barium sulphite in P2<sub>1</sub>/m; r2SCAN; mean distance between the sulfur site and the 3 closest atoms 1.533 Å
AsCaSn<sub>2</sub> in P4/mmm; LAK (remark: doubtful: it includes the strain energy of another functional's geometry); ΔH<sub>f</sub> -0.19 eV per atom
Ag3AuSe2 in R32; r2SCAN; calculated minimum direct band gap 1.490 eV [measured: Ag3AuSe2 (I4132): band gap 0.9 eV (powder, diffuse reflectance)]
Cu<sub>2</sub>SiTi in P4/mmm; HSEsol; volume 12.9 Å³/atom
Cd<sub>3</sub>MgTe<sub>4</sub> in P-43m; PBEsol; maximum phonon frequency at Γ (simulation cell) 244.5 1/cm; mixing enthalpy with respect to F-43m CdTe and F-43m MgTe 2.335 meV per atom
Si<sub>2</sub>Sn in P3m1, biaxial ε<sub>∥</sub> = +1.2%, (0001) plane; GFN1-xTB (tight binding); strain energy 2.737 meV per atom; average in-plane stress (σ<sub>xx</sub> + σ<sub>yy</sub>)/2 (tensile > 0) 1.416 GPa
hexagonal barium difluoride; PBEsol; lowest q = 0 optical phonon frequency ν<sub>opt</sub> (minus sign if imaginary) -57.21 1/cm
Al<sub>4</sub>P<sub>5</sub>Sc in I-4; PBEsol; Hill-averaged shear modulus G<sub>H</sub> 28.29 GPa; aggregate Young's modulus Y (VRH) 76.07 GPa; single-crystal elastic constant C11 111.5 GPa; single-crystal elastic constant C12 62.46 GPa; single-crystal elastic constant C13 68.61 GPa